Q: What does DFT (PBEsol) give for BaPd2Sb (R-3m)?
A: The volume per atom is 24.9 Å3/atom.

Q: What does rev-vdW-DF2 give for dithallium oxide (P-3m1)?
A: The volume per atom is 23.6 Å3/atom.
As measured, Tl2O (R-3m) has a volume of 22.51 Å³/atom (diffraction).

Task: estimate the DFT (PBEsol) result for L12 Pd3Sn (+3.6% biaxial strain in the (001) plane).
Answer: volume per atom 16.2 Å3/atom
When unstrained Pd3Sn (Pm-3m) is measured, the volume is 15.71 Å³/atom (diffraction).

Task: estimate the DFT (r2SCAN) result for ordered Hg0.5Zn0.5Se0.75Te0.25 (R3m).
Answer: volume per atom 27.6 Å3/atom

Task: estimate the BEEF-vdW result for Rb2AlF6 (P-3m1).
Answer: volume per atom 17.3 Å3/atom

Q: What does DFT (PBEsol) give for La2PdCuGe2 (P-6m2)?
A: The volume per atom is 21.9 Å3/atom.

Q: What does CHGNet 0.3.0 (machine-learned potential) give for YMoO3 (Pnma) (-1.2% uniaxial strain along [001]) (remark: not the ground state)?
A: The volume per atom is 12.9 Å3/atom.

Task: estimate the r2SCAN+D3(BJ) result for GaAlIn3BAs6 (Cm).
Answer: volume per atom 23.4 Å3/atom

Q: What does hybrid DFT (HSE06) give for PdAuAgIn (P42/mmc)?
A: The volume per atom is 17.6 Å3/atom.

Task: estimate the hybrid DFT (HSE06) result for β-elemental tin (I4_1/amd) (-2.4% uniaxial strain along [100]).
Answer: volume per atom 27.1 Å3/atom
Experiment gives unstrained Sn (I41/amd) a volume of 27.05 Å³/atom (diffraction).

Q: What does DFT (r2SCAN) give for YAlGe (P2_1/m)?
A: The volume per atom is 20.3 Å3/atom.
As measured, YAlGe (Cmcm) has a volume of 20.31 Å³/atom (diffraction).

Q: What does DFT (PBEsol) give for Ag3PS4 (Pmn21) (-1% biaxial strain in the (100) plane)?
A: The volume per atom is 20.5 Å3/atom.
In experiments on unstrained Ag3PS4 (Pmn21), the volume is 21.32 Å³/atom (diffraction).

Q: What does hybrid DFT (HSE06) give for Sn4AsSbBr2 (P2/m)?
A: The volume per atom is 30.3 Å3/atom.

Q: What does r2SCANh give for InGa2PAs2 (I-4m2)?
A: The volume per atom is 23.5 Å3/atom.

Task: estimate the MACE-MPA-0 (machine-learned potential) result for Ta4Nb3 (P6/mmm) (-3.6% biaxial strain in the (0001) plane).
Answer: volume per atom 18.1 Å3/atom

Q: What does rigid-ion Morse (force field) give for LiNbO3-type zinc metatitanate (R3c) (+0.8% uniaxial strain along [1-100])?
A: The volume per atom is 10.2 Å3/atom.

Task: estimate the PET-OMat-S (machine-learned potential) result for Ca2PdAu (Fm-3m) (-0.5% biaxial strain in the (110) plane).
Answer: volume per atom 23.2 Å3/atom

Task: estimate the DFT (PBEsol) result for ordered Hf0.5Zr1.5Zn (P4mm).
Answer: volume per atom 19.5 Å3/atom

Task: estimate the PBEsol+D3 result for BaSnF6 (R-3m) (+2% uniaxial strain along [11-20]).
Answer: volume per atom 15.1 Å3/atom

Task: estimate the DFT-LDA result for ordered Ge0.8Si0.2 (C2/m).
Answer: volume per atom 21.3 Å3/atom

Task: estimate the MACE-MPA-0 (machine-learned potential) result for titanium(II) telluride (Pnma).
Answer: volume per atom 21.4 Å3/atom
Experiment gives TiTe (P63/mmc) a volume of 20.34 Å³/atom (diffraction).

Task: estimate the DFT-LDA result for trigonal GST147 (+2.4% uniaxial strain along [1-100]).
Answer: volume per atom 30.2 Å3/atom

Task: estimate the PET-OMat-S (machine-learned potential) result for MnFe2Si (Fm-3m).
Answer: volume per atom 10.9 Å3/atom
Experimentally, it has a volume of 10.92 Å³/atom (diffraction).

Task: estimate the hybrid DFT (HSE06) result for LaTiAs2 (R-3m).
Answer: volume per atom 22.3 Å3/atom

Q: What does DFT (PBEsol) give for indium(II) sulfide (Pnnm) (+0.8% biaxial strain in the (001) plane) (remark: doubtful: it relaxed to a cell whose proportions differ from the given one's by over 8%)?
A: The volume per atom is 23.3 Å3/atom.
Measurements on unstrained InS (Pnnm) find a volume of 23.29 Å³/atom (diffraction).

Q: What does PET-MAD-S 1.6+D3(BJ) (machine-learned potential) give for K3HCl2 (P-3m1)?
A: The volume per atom is 27.8 Å3/atom.

Q: What does DFT (PBEsol) give for MnIr3 (P2/m)?
A: The volume per atom is 13.5 Å3/atom.

Task: estimate the SOGGA11 result for LaCa (R-3m).
Answer: volume per atom 42.0 Å3/atom

Task: estimate the DFT-LDA result for magnesium telluride (F-43m) (+1% uniaxial strain along [001]).
Answer: volume per atom 33.1 Å3/atom
As measured, unstrained MgTe (P63mc) has a volume of 32.42 Å³/atom (diffraction).

Q: What does hybrid DFT (HSE06) give for ordered PbS0.2Se0.2Te0.6 (R3m)?
A: The volume per atom is 31.8 Å3/atom.

Q: What does hybrid DFT (HSE06) give for La4PAsSb2 (P2/m)?
A: The volume per atom is 31.6 Å3/atom.

Q: What does non-SCC DFTB (tight binding) give for silicon(IV) oxide (P2_1) (at 8 GPa)?
A: The volume per atom is 10.8 Å3/atom.
As measured, SiO2 (P3221) at ambient pressure has a volume of 12.54 Å³/atom (diffraction).